Computed values

[MACE-MPA-0+D3(BJ) (machine-learned potential)] HfZr3O8 (P-4m2): V/N = 11.4 Å³ per atom
[GFN1-xTB (tight binding)] ordered Hf0.25Ti0.75O2 (Pmmm), ε_[010] = +1.6%, uniaxial: V/N = 9.9 Å³ per atom
[GFN1-xTB (tight binding)] Ga5AlP6 (P3m1), +0.5% (0001) biaxial strain: V/N = 22.5 Å³ per atom
[PBEsol] antiperovskite Ti3AlN, 3 GPa: V/N = 13.4 Å³ per atom
[MACE-MPA-0 (machine-learned potential)] cubic AlAs, ε_[111] = -3%, uniaxial: V/N = 23.0 Å³ per atom; vs experimental value: unstrained AlAs (F-43m): volume 22.67 Å³/atom (diffraction)
[PBE] CoNi2Cu3 (Pmmm), ε_[010] = -3%, uniaxial: V/N = 11.4 Å³ per atom
[r²SCAN] PtPbSi (F-43m): V/N = 21.2 Å³ per atom
[PBEsol] PtNi3Cu2Al4 (P3m1): V/N = 13.6 Å³ per atom
[r²SCAN] Ta5Al2C3 (R-3m): V/N = 13.7 Å³ per atom
[PET-OMAD-S (machine-learned potential)] ZrTa6C7 (R-3m), 16 GPa: V/N = 10.6 Å³ per atom
[r²SCAN] Bi5Sb3 (R3m), ε_[11-20] = -1.6%, uniaxial: V/N = 34.9 Å³ per atom
[PET-OMat-S (machine-learned potential)] AuIn (P4/mmm): V/N = 21.4 Å³ per atom
[MACE-MPA-0 (machine-learned potential)] ordered Ga0.5Al0.5Bi (P-4m2): V/N = 32.9 Å³ per atom
[PBE] Pb2ZrHfO6 (P4mm), +0.5% (001) biaxial strain: V/N = 14.8 Å³ per atom
[PBE] Si5GeP8 (Pm), +3% biaxial strain in the (010) plane: V/N = 21.8 Å³ per atom
[LDA] SnF2 (P4_2/mnm): V/N = 17.8 Å³ per atom; vs experimental value: SnF2 (P212121): volume 18.11 Å³/atom (diffraction)
[PBE] MgPdF4 (Cmmm), +2% biaxial strain in the (010) plane: V/N = 13.2 Å³ per atom
[LDA] Mg3SeTe2 (C222): V/N = 26.3 Å³ per atom
[rev-vdW-DF2] GeBi2Sb2Te7 (P-3m1): V/N = 32.5 Å³ per atom
[GFN1-xTB (tight binding)] ordered W0.75Mo0.25Se2 (P-6m2), 8 GPa: V/N = 17.1 Å³ per atom
[revPBE] TiW2 (I4/mmm): V/N = 16.3 Å³ per atom
[PET-OMat-S (machine-learned potential)] La2Co3Cu3 (Pmmm), +1.2% biaxial strain in the (001) plane: V/N = 16.2 Å³ per atom
[PBE] β-tridymite SiO2 (P6_3/mmc): V/N = 17.7 Å³ per atom; vs experimental value: volume 15.23 Å³/atom (diffraction)
[vdW-DF-cx] 2H-SnS2 (P-3m1): V/N = 22.7 Å³ per atom